DFT-LDA gives CuAu-ordered Ga2PAs an electron band mass of 0.06 m_e. DFT (PBEsol) gives MgZnO2 [R3m, no. 160] (external pressure of 2 GPa) an electron band mass of 0.25 m_e. DFT (PBE) predicts that YLuAl2O6 [P-3m1] has an electron band mass of 0.39 m_e. DFT (PBEsol) predicts that Zn2Sn2P3As [C2] (-1% biaxial strain in the (010) plane) has an electron band mass of 0.05 m_e. DFT (PBEsol) predicts that NaLiAl2S4 [C2221, no. 20] has an electron band mass of 0.34 m_e. DFT-LDA predicts that berlinite-type gallium orthophosphate (under biaxial strain of +1.2% in the (0001) plane) has an electron band mass of 0.49 m_e. r2SCAN meta-GGA predicts that a freestanding sheet of Sn2NBr (uniaxially strained in-plane by +1.6%, normal to a shortest lattice vector) (remark: doubtful) has an electron band mass of 0.33 m_e. r2SCAN+rVV10 predicts that PbSiS4 [P-4m2] has an electron band mass of 0.23 m_e. DFT-LDA gives AgSrAs [P42/mmc, no. 131] an electron band mass of 0.15 m_e. As measured, unstrained GaN (P63mc) has an electron mass of 0.22 m_e (300 K, experimental literature value). DFT (PBE) predicts that gallium(III) nitride (uniaxial [11-20] strain of -0.5%) has an electron band mass of 0.16 m_e. DFT (PBEsol) predicts that Mg2TiSiO6 [R3, no. 146] (remark: doubtful) has an electron band mass of 4.38 m_e. In the lab, unstrained SiC (phase not stated) shows an electron mass of 0.6 m_e. DFT (PBEsol) predicts that 21R-carborundum [R3m, no. 160] (shear strain of +2.25% between the [11-20] and [1-100] directions) has an electron band mass of 0.45 m_e. r2SCAN meta-GGA predicts that Hf2As2S [P-3m1, no. 164] has an electron band mass of 0.36 m_e. r2SCAN meta-GGA predicts that Rb2TaNbO6 [Pmm2, no. 25] (external pressure of 10 GPa) has an electron band mass of 0.44 m_e. r2SCAN+SOC predicts that LiGaMo2O8 [P-1, no. 2] ((010) in-plane biaxial strain of -3.6%, no out-of-plane cell relaxation) has an electron band mass of 5.55 m_e. DFT (PBE) predicts that Ga3YN4 [Amm2] has an electron band mass of 0.15 m_e.